Hf₈C₃N₃ in C2/m, No. 12, (001)-plane biaxial strain: +1% / PET-OMAD-S (machine-learned potential) / volume: 13.7 Å³ per atom
rock-salt HfN in Fm-3m / r2SCAN+rVV10 / density of states within about 0.2 eV of the Fermi level: 0.289 states/eV per atom
ordered Mg₀.₅Zn₀.₅O in R3̄m, No. 166, uniaxial strain ε = +1.2% along [0001] / PBE+D3 / calculated smallest direct gap: 2.813 eV [expt.: Mg0.5Zn0.5O (alloy, P63mc): band gap = 4.5 eV (film)]
Te₂MoO₉ in Cmmm, No. 65 / CHGNet 0.3.0 (machine-learned potential) / shear modulus (Hill average): 76.21 GPa / Young's modulus (Hill average): 187.5 GPa / Poisson's ratio (Hill average): 0.230 / longitudinal speed of sound in a polycrystal: 6.958 km/s / transverse speed of sound in a polycrystal: 4.118 km/s / elastic Debye temperature: 547.7 K
SrTiO₃ in Imma, No. 74, uniaxial strain ε = -1.5% along [100] / PBEsol / longest distance from Ti to its first shell of neighbours: 1.960 Å / mean transverse strain: 0.360 %
ordered Cd₀.₇₅Zn₀.₂₅Cl₂, nanosheet / r2SCAN / hole mass (harmonic mean over directions): 1.039 m_e
TiNbN₂ in P4/mmm, No. 123 / PBE / formation energy: -1.29 eV per atom
TlGaS₂ in P6̄m2, No. 187 / PBE+D3(BJ) / bulk modulus: 30 GPa
In2PAs in R3m / SevenNet-0 (machine-learned potential) / bulk modulus: 50 GPa
Mg₃SnZn₂O₆ in Cm, No. 8 / PBEsol / mean distance from the Sn site to its 4 nearest neighbours: 2.207 Å
PdNiAu₂Sn₄ in P3̄m1, No. 164, (0001)-plane biaxial strain: -1.2% / MACE-MPA-0 (machine-learned potential) / volume: 21.0 Å³ per atom
In3Ga2AlAs6 in P-4m2, +2.4% uniaxial strain along [100] / LDA / calculated band gap: 0.00 eV